Computed values

Formula; Symmetry; Theory; Volume [Å³/atom]; experiment
hcp Ru; No. 194; vdW-DF-cx; 13.4; volume = 13.55 Å³/atom (diffraction)
skutterudite EuRu4Sb12; -; r²SCAN+rVV10; 23.7; -